Simulation summary

formula  symmetry  system  experiment  functional  cell volume per atom [Å³/atom]
potassium hexafluororhodate(IV)  P-3m1, no. 164  -  -  MACE-MPA-0 (machine-learned potential)  16
NbWSi4  C2/m, no. 12  biaxially strained by -3% in the (001) plane  -  r²SCAN  13
GeSc2SeTe3  Imm2, no. 44  uniaxial [010] strain of +1.6%  -  PET-OMat-S (machine-learned potential)  29
RhIrO4  Pmn21, no. 31  uniaxial [100] strain of +1.5%  -  MACE-MPA-0 (machine-learned potential)  11
inverse Heusler Mn2CoGe  F-43m, no. 216  -  -  LDA  11
TiWO5  I4mm, no. 107  -  -  GGA-PBE  18
wurtzite aluminum antimonide  -  uniaxial [0001] strain of -1.5%  unstrained AlSb (F-43m): volume = 28.86 Å³/atom (diffraction)  r²SCAN  29
ordered Zr0.5Ti0.5Nb2N3  C2, no. 5  P = 6 GPa  -  PET-OMat-S (machine-learned potential)  11